Computed values

We ran r2SCAN0 on Ca10Ge16B6O51 (Pba2) and found that its volume is 11.2 Å^3/atom.
When chalcopyrite CuInTe2 is calculated with PBEsol, the volume is 29.6 Å^3/atom. Experiment gives CuInTe2 (I-42d) a volume of 29.33 Å³/atom (diffraction).
When rock-salt ThC is calculated with HSE06, the volume is 19.2 Å^3/atom.
We ran HSE06 on monoclinic KYbSiS4 (P2_1, monoclinic) and found that its volume is 24.8 Å^3/atom. Measurements on KYbSiS4 (P21) find a volume of 24.10 Å³/atom (298 K, diffraction).